NaPb [R-3m]
functional: r²SCAN
mean atomic volume: 28.9 Å3/atom
experiment: NaPb (I41/acd): volume 31.04 Å³/atom (diffraction)

half-Heusler ScAuSn [F-43m, #216], -1.5% [001] uniaxial strain
functional: r²SCAN
mean atomic volume: 22.4 Å3/atom
experiment: unstrained ScAuSn (F-43m): volume 22.04 Å³/atom (diffraction)

Br2 Te1 [P42/mnm, #136], 1 GPa
functional: rev-vdW-DF2
mean atomic volume: 37.5 Å3/atom

defect chalcopyrite HgGa2Se4
functional: GGA-PBEsol
mean atomic volume: 25.2 Å3/atom